Simulation summary

We ran MACE-MPA-0 (machine-learned potential) on InTlSeCl6 [I-4, no. 82] (-2.4% uniaxial deformation along [001]) (remark: doubtful: the cell's symmetry or starting geometry may have kept it from a lower structure) and found that its volume is 29.4 Å3/atom.
We ran PBEsol on InGaAl2N4 [R-3m] (-3% uniaxial strain along [0001]) and found that its volume is 9.4 Å3/atom.
We ran HSE06 on VMo2C2 [R-3m, no. 166] and found that its volume is 10.8 Å3/atom.
When BiLaRb2Se4 [P2/m, no. 10] is calculated with vdW-DF3-opt1, the volume is 32.2 Å3/atom.
We ran HSE06 on ordered In0.5Al0.5N [R3m, no. 160] and found that its volume is 12.9 Å3/atom.
When Cd4SSe2Te [P-4m2] is calculated with r²SCAN, the volume is 29.5 Å3/atom.
When Sc2MgCSb [P4/mmm, no. 123] is calculated with BEEF-vdW, the volume is 18.2 Å3/atom.
When Mo4TaCN4 [P3m1, no. 156] is calculated with SevenNet-0 (machine-learned potential), the volume is 10.5 Å3/atom.
When VHf4S6Se4 [P3m1, no. 156] is calculated with r2SCAN+D3(BJ), the volume is 22.6 Å3/atom.
When 2H-TaTe2 is calculated with rVV10, the volume is 27.9 Å3/atom. Experiment gives TaTe2 (C2/m) a volume of 26.32 Å³/atom (diffraction).
When Ni2MoSi2 [P4/mbm, no. 127] is calculated with PBEsol, the volume is 11.8 Å3/atom.
When CuBSe2 [C2/m, no. 12] is calculated with PBEsol, the volume is 17.7 Å3/atom.